Calculated properties

At the BLYP level, MgZn3Te4 (P3m1) shows a calculated direct gap E_g,dir of 0.926 eV. In experiments on MgZn3Te4 (alloy, F-43m), the band gap is 2.4 eV (UV-vis-NIR transmittance).
According to DFT (LDA), 3R-MoSe2 (R3m) (+0.75% uniaxial strain along [11-20]) has a calculated direct gap E_g,dir of 1.444 eV. Experiment gives unstrained MoSe2 (P63/mmc) a smallest direct gap of 1.57 eV (300 K, A exciton transition energy, exciton binding not added).
According to HSE06+D3(BJ), AlSbSe3 (#12) has a calculated direct gap E_g,dir of 1.782 eV and a reciprocal of the direction-averaged inverse hole effective mass of 0.815 m0.
At the hybrid DFT (HSE06) level, CdHgS2 (#160) shows a calculated direct gap E_g,dir of 1.019 eV.